{"compound": "cubic AgCs₂SbCl₆", "system": "lattice parameters and atomic positions from r2SCAN+rVV10", "method": "an optimally tuned hybrid with spin-orbit coupling", "calculated direct band gap [eV]": 4.11}
{"compound": "pyrite-type RuO₂", "method": "r2SCAN meta-GGA", "E_coh [eV/atom]": 5.11, "observed": "RuO2 (P42/mnm): cohesive energy 5.02 eV per atom (heats of formation)"}
{"compound": "Ba₆SbB₃S₁₂", "space_group": "P2₁/c", "method": "r2SCAN+rVV10, corrected for spin-orbit coupling", "heat of formation [eV/atom]": -1.66}
{"compound": "monoclinic YK₃F₆", "method": "HSE06+D3", "heat of formation [eV/atom]": -3.53}
{"compound": "Cu₂CeSi₂", "space_group": "I4/mmm", "method": "vdW-DF-cx", "unit-cell edge length a [Å]": 4.054, "lattice constant c [Å]": 9.732, "observed": "a = 4.105, c = 9.933 Å (ThCr2Si2 type)"}
{"compound": "Ti₂Na₂As₂O", "space_group": "I4/mmm", "method": "r2SCAN meta-GGA", "E_coh [eV/atom]": 4.31}
{"compound": "rock-salt GdAs", "method": "DFT (PBEsol)", "volume [A^3/atom]": 24.5, "observed": "volume 25.08 Å³/atom (diffraction)"}
{"compound": "Rb₂Zn₃Se₄O₁₂", "space_group": "P2₁/c", "method": "DFT-LDA", "unit-cell edge length a [Å]": 14.083, "cell length b [Å]": 6.644, "lattice constant c [Å]": 14.469, "β angle [degrees]": 93.68}
{"compound": "GGG (Ga₅Gd₃O₁₂)", "method": "r2SCAN meta-GGA", "bulk modulus B0 [GPa]": 174, "observed": "bulk modulus 168 GPa (garnet, single crystal, from measured elastic constants, Brillouin scattering)"}
{"compound": "α-MoSi2", "space_group": "I4/mmm", "method": "SCAN", "volume [A^3/atom]": 13.3, "observed": "volume 13.42 Å³/atom (diffraction)"}
{"compound": "rhombohedral CrBr₃", "method": "r2SCAN+D4", "volume [A^3/atom]": 26.9, "observed": "volume 25.74 Å³/atom (diffraction)"}
{"compound": "Nb₂Bi₂SrO₉", "space_group": "Cmc2₁", "method": "r2SCAN0", "remark": "the highest polar mode's", "Γ-point TO mode frequency [1/cm]": 929}
{"compound": "beta-AlK₃F₆", "method": "HSEsol", "unit-cell edge length a [Å]": 13.212, "lattice constant c [Å]": 8.529}
{"compound": "cubic perovskite NiKF₃", "method": "optB88-vdW", "volume [A^3/atom]": 13.0}
{"compound": "mullite-type Ga₄Bi₂O₉", "method": "HSEsol", "modulus of elasticity in shear (isotropic) [GPa]": 59.7, "aggregate Young's modulus [GPa]": 151, "polycrystalline Poisson's ratio ν": 0.265, "c11 [GPa]": 148, "c12 [GPa]": 78.7, "c13 [GPa]": 62.5}
{"compound": "CeVO4", "space_group": "I41/amd", "method": "HSE06+D3", "modulus of elasticity in shear (isotropic) [GPa]": 39.7, "aggregate Young's modulus [GPa]": 108, "polycrystalline Poisson's ratio ν": 0.358, "c11 [GPa]": 225, "c12 [GPa]": 40.4, "c13 [GPa]": 82.0}
{"compound": "fluorite-type TbO₂", "system": "4f electrons not frozen in the core", "method": "BLYP", "calculated direct band gap [eV]": 0.63, "observed": "optical gap 2.0 eV (for charge transfer from O 2p to Tb 4f, at an unstated temperature, by diffuse reflectance)"}
{"compound": "Ru₂USi₂", "space_group": "I4/mmm", "method": "DFT-LDA", "heat of formation [eV/atom]": -0.59}
{"compound": "ZrTe₃O₈", "space_group": "Ia-3", "method": "r2SCAN meta-GGA", "remark": "of the electrons alone, at long wavelengths", "RI": 2.09, "linear birefringence": 0.000}
{"compound": "GaLiS₂", "space_group": "Pna2₁", "system": "using the r²SCAN-relaxed structure", "method": "G0W0@HSE06", "calculated VBM–CBM gap [eV]": 5.11, "observed": "band gap 3.93 eV (300 K, optical absorption)"}
{"compound": "YbTe", "space_group": "Fm-3m", "method": "revPBE", "heat of formation [eV/atom]": -1.51}
{"compound": "Sm-211 (CuSm₂BaO₅)", "method": "DFT (PBEsol)", "static dielectric constant κ": 23.2, "observed": "static permittivity 16.5 (ceramic, microwave frequency)"}
{"compound": "L21 InTiPd₂", "method": "AM05", "spin moment of titanium [μB]": 0.00}
{"compound": "C15 Co₂Ta", "space_group": "Fd-3m", "method": "r2SCAN meta-GGA", "spin moment of cobalt [μB]": 1.52}
{"compound": "NiPS₃", "space_group": "C2/m", "method": "AM05", "remark": "it relaxed far from the starting structure", "unit-cell edge length a [Å]": 5.734, "cell length b [Å]": 9.925, "lattice constant c [Å]": 9.993, "β angle [degrees]": 103.18, "observed": "a = 5.815, b = 10.087, c = 6.627 Å (monoclinic layered, powder XRD, on the paper's own axes)"}
{"compound": "T′-Nd2CuO4", "space_group": "I4/mmm", "method": "DFT (PBEsol)", "remark": "without LO-TO splitting", "highest phonon wavenumber at q = 0 (without LO–TO splitting) [1/cm]": 513, "observed": "highest zone-centre phonon 511 cm⁻¹ (tetragonal T' structure, single crystal, infrared reflectivity)"}
{"compound": "L12 SnPd₃", "method": "PBE+D3", "heat of formation [eV/atom]": -0.55}
{"compound": "monoclinic Al₁₃Fe₄", "method": "revPBE", "sound velocity, longitudinal [km s⁻¹]": 7.52, "shear wave velocity [km s⁻¹]": 4.39, "θD [K]": 591}
{"compound": "CaI₂", "space_group": "P-3m1", "method": "optB88-vdW", "volume [A^3/atom]": 40.2}
{"compound": "AlV4S8", "space_group": "F-43m", "method": "vdW-DF3-opt2", "unit-cell edge length a [Å]": 9.574, "observed": "a = 9.656 Å (X-ray powder diffraction)"}
{"compound": "Re2P", "space_group": "Pnma", "method": "r2SCAN0", "unit-cell edge length a [Å]": 5.482, "cell length b [Å]": 2.921, "lattice constant c [Å]": 9.989, "observed": "a = 5.54, b = 2.939, c = 10.04 Å (diffraction, on the paper's own axes)"}
{"compound": "SbAs", "space_group": "R3m", "method": "HSE06+D3", "heat of formation [eV/atom]": -0.01}